Simulation summary

formula  space group  experimental value  method  V/N [Å³/atom]
SnSiO4  I-4  -  r²SCAN  17.8
InKTe₂  #122  InKTe2 (I4/mcm): volume 33.78 Å³/atom (296 K, diffraction)  r2SCAN+rVV10  38.9